Simulation summary

According to PBEsol, cubic EuTe (space group #225) has a maximum local spin moment of 6.598 Bohr magnetons, a ν_VRH of 0.227, a speed of sound (longitudinal, polycrystalline) of 3.248 km/s, a polycrystalline transverse sound velocity of 1.930 km/s and a Debye temperature from elastic constants of 199.7 K. Experiment gives it an ordered moment of 6.94 μB (NaCl type, for Eu, extrapolated to 0 K) and a Debye temperature of 140 K (calorimetric, specific heat). At the PBE+D3(BJ) level, hexagonal AlBNP (space group #187) (+2% [11-20] uniaxial strain) shows a mean atomic volume of 14.2 Å³ per atom. At the PBEsol level, tetragonal Al2ScBiO6 (space group #121) shows an electron band mass of 0.31 m_0. According to SCAN, PbZn2SeTe2 (space group Cm) has a theoretical Eg (direct) of 1.090 eV. At the HSE06@PBE level, tetragonal ordered Ca0.5Sr0.5HfO3 (space group #123) (at 5 gigapascals) shows a theoretical band gap of 5.63 eV. At the r²SCAN+D4 level, t-Te (biaxially strained by +1% in the (0001) plane) (remark: without LO-TO splitting) shows a top zone-centre optical mode of 141 cm⁻¹. When unstrained Te (crystalline tellurium (helical chains), P3121) is measured, the highest zone-centre phonon is 144 cm⁻¹ (Raman spectroscopy). According to WC, orthorhombic ordered Ba0.5Ca0.5CuO2 (space group #38) has a mean atomic volume of 14.4 Å³ per atom. At the PET-MAD-S 1.6 (machine-learned potential) level, tetragonal Pd3MoW2Si3 (space group #107) (remark: doubtful: it relaxed to a cell whose proportions differ from the given one's by over 8%) shows an elastic stiffness c44 of 111.7 GPa, a ν_VRH of 0.348, a speed of sound (longitudinal, polycrystalline) of 5.260 km/s, a polycrystalline transverse sound velocity of 2.541 km/s and a Debye temperature from elastic constants of 350.9 K. At the PET-OMat-S (machine-learned potential) level, ZrTi2Mo2N5 (space group C2/m) (-3% biaxial strain in the (001) plane) shows a strain energy of 37.40 meV per atom and a ⟨σ∥⟩ (tension positive) of -20.20 GPa. At the SevenNet-l3i5 (machine-learned potential) level, triclinic ordered Zr0.25Ti0.75O2 (space group #1) (biaxially strained by -1% in the (001) plane) shows a mean atomic volume of 12.4 Å³ per atom. At the PBEsol level, orthorhombic BaCl2 (space group #62) (biaxially strained by -2.25% in the (100) plane) shows a directionally averaged hole effective mass (harmonic mean) of 1.175 m_0, a strain energy of 5.763 meV per atom and a ⟨σ∥⟩ (tension positive) of -1.444 GPa. According to GFN1-xTB (tight binding), As2AlB3N6 (space group P3m1) (at 6 GPa) has a mean density of states in a window of roughly ±0.4 eV centred on EF of 0.229 states/eV per atom.